DFT (LDA) gives EuZn2P2 (space group P-3m1) a lattice parameter a of 3.977 Å and a lattice constant c of 6.636 Å. In the lab, it shows a = 4.087 Å (trigonal CaAl2Si2-type, experimental lattice parameter from earlier work).